First-principles data

When RhRu4Ni3 (space group P2/m) is calculated with HSE, the bulk modulus K is 287 GPa. When Pd2CrTe4 (space group C2/m) (spins parallel) is calculated with GGA-PBEsol (remark: doubtful), the magnetic moment is 0.35 μ_B/atom. We ran HSEsol on orthorhombic LaSc3Se6 (space group Imm2, No. 44) and found that its theoretical energy band gap is 1.40 eV. We ran GGA-PBEsol on hexagonal Nb2Mn3Au (space group P63/mmc, No. 194) and found that its elastic stiffness coefficient c33 is 398.0 GPa, its elastic stiffness coefficient c44 is 91.59 GPa, its Poisson's ratio (Voigt–Reuss–Hill average) is 0.315, its longitudinal sound velocity vl (polycrystalline) is 5.941 km/s, its aggregate shear-wave velocity VS is 3.090 km/s and its θD from the mean sound velocity is 429.6 K. When Ti3Co2Cu (space group P4/mmm) is calculated with LDA, the DOS near EF (about ±0.2 eV) is 1.147 states/eV per atom. We ran r2SCAN+rVV10 on monoclinic C10O10Mn2 (space group C2/c, No. 15) and found that its mass density is 2.053 g/cc, its mean distance to the closest neighbouring atom is 1.202 Å, its a is 17.00 Å, its b is 6.676 Å, its length of lattice vector c is 13.88 Å and its interaxial angle β in the conventional cell is 126.8 degrees. In experiments on C10O10Mn2 (C2/c), b = 6.85 Å (single crystal, 74 K, single-crystal X-ray diffraction, on the paper's own axes). We ran MACE-MPA-0 (machine-learned potential) on orthorhombic ScPt2Pb (space group Cmcm, No. 63) and found that its bulk modulus K is 90 GPa. We ran r²SCAN on tetragonal Ag3CuAl4Te8 (space group P-4, No. 81) and found that its effective mass of electrons is 0.14 m_e. When monoclinic HfNiSi3 (space group P2/m, No. 10) (+1.6% biaxial strain in the (100) plane) is calculated with SevenNet-l3i5 (machine-learned potential), the atomic volume is 15.0 A^3/atom. We ran MACE-MPA-0 (machine-learned potential) on Fe3Ir3Co8 (space group Cmmm) (+3% uniaxial strain along [010]) and found that its energy relative to the unstrained structure is 5.525 meV per atom and its σ (uniaxial, tension positive) is 5.069 GPa. We ran HSE on Si2S3 (space group R-3) and found that its theoretical Eg (direct) is 1.523 eV. We ran MACE-MPA-0 (machine-learned potential) on hexagonal BaHOBr (space group P63mc, No. 186) and found that its formation energy per atom is -2.17 eV per atom. We ran HSE on cubic PbZrO3 (space group Pm-3m) and found that its strong-absorption onset (α = 10 μm⁻¹) is 4.114 eV, its optical reflectivity at a wavelength of 589 nm is 18.09 %, its n(589 nm) is 2.480, its extinction coefficient at 589 nm is 0.000, its n(193 nm) is 2.740 and its extinction coefficient at 193 nm is 1.627. Measurements on PbZrO3 (Pbam) find a refractive index of 2.16 (at 589 nm, least principal value). When triclinic C14H4S12 (space group P-1, No. 2) is calculated with GW (G0W0@r2SCAN), the theoretical Eg (direct) is 2.740 eV. When hexagonal Nb4GaC2As (space group P-6m2, No. 187) (at 3 GPa) is calculated with PET-OMat-S (machine-learned potential), the atomic volume is 14.5 A^3/atom. When rhombohedral Sr3Bi2S4Te2 (space group R-3m, No. 166) is calculated with rVV10, the lowest optical phonon frequency at Γ (imaginary shown as negative) is 22.42 1/cm. When rhombohedral ZrTeBrI (space group R3m, No. 160) is calculated with HLE17 (remark: doubtful), the effective mass of electrons is 2.30 m_e. We ran MACE-MPA-0 (machine-learned potential) on Co7Ni3 (space group C2/m) (remark: without LO-TO splitting) and found that its maximum zone-center phonon frequency (no LO-TO splitting) is 243 1/cm. We ran LDA on cubic ReCo2Si (space group Fm-3m, No. 225) and found that its DOS near EF (about ±0.2 eV) is 1.676 states/eV per atom, its Fermi-surface average of vF is 1.943 10⁵ m/s, its electron spin polarization in an energy window around EF is -27.32 % and its maximum site-projected spin moment is 0.345 μB. We ran r2SCAN-L on Sr2TiBiSe6 (space group R-3) and found that its theoretical energy band gap is 0.00 eV. When orthorhombic carbon monoxide (space group Pnma, No. 62) is calculated with DD-r2SCANH, the theoretical energy band gap is 12.10 eV. We ran HSE on monoclinic TlSbSe (space group Cm, No. 8) and found that its theoretical Eg (direct) is 0.792 eV. We ran LDA on tetragonal Sr3Tl (space group P4/mmm, No. 123) (on the lattice of Sr3Al) and found that its elastic stiffness coefficient c44 is 17.87 GPa, its Poisson's ratio (Voigt–Reuss–Hill average) is 0.312, its longitudinal sound velocity vl (polycrystalline) is 2.929 km/s, its aggregate shear-wave velocity VS is 1.531 km/s and its θD from the mean sound velocity is 152.4 K. We ran SOGGA11 on Lu2Ir5B4 (space group Fmmm) and found that its formation energy per atom is -0.75 eV per atom. When trigonal CsTlZn2Sb2 (space group P-3m1, No. 164) is calculated with GGA-PBEsol (remark: without LO-TO splitting), the maximum zone-center phonon frequency (no LO-TO splitting) is 203 1/cm. We ran PBEsol+D3 on wurtzite aluminium arsenide (+2% uniaxial strain along [0001]) and found that its hole effective mass (harmonic mean over directions) is 0.276 m_e, its energy relative to the unstrained structure is 3.992 meV per atom and its σ (uniaxial, tension positive) is 2.774 GPa. When monoclinic C11H7N (space group P21, No. 4) (+0.75% biaxial strain in the (001) plane) is calculated with rVV10 (remark: doubtful: the cell isn't fully relaxed), the hole effective mass (harmonic mean over directions) is 2.884 m_e, the energy relative to the unstrained structure is 0.114 meV per atom and the avg. in-plane stress (+ = tension) is 0.137 GPa. When monoclinic Y2ScInN4 (space group C2, No. 5) is calculated with PET-OMat-S (machine-learned potential), the bulk modulus K is 161 GPa. We ran GGA-PBEsol on TlInSe (space group C2/m) (+1.5% biaxial strain in the (001) plane) and found that its atomic volume is 28.4 A^3/atom. We ran GGA-PBEsol on ilmenite-type calcium metastannate (-4.5% biaxial strain in the (0001) plane) and found that its hole effective mass (harmonic mean over directions) is 2.346 m_e and its avg. in-plane stress (+ = tension) is -14.12 GPa. We ran HSE on tetragonal Ba2CuInO3S (space group P4/nmm, No. 129) and found that its atomic volume is 17.8 A^3/atom. We ran GGA-PBEsol on trigonal Yb6O6SeS2 (space group P-31m, No. 162) (remark: 4f levels left out) and found that its isotropic shear modulus μ (Hill approximation) is 76.09 GPa, its Hill-averaged Young's modulus is 192.7 GPa, its elastic stiffness coefficient c11 is 231.4 GPa, its elastic stiffness coefficient c12 is 101.6 GPa and its elastic stiffness coefficient c13 is 84.49 GPa.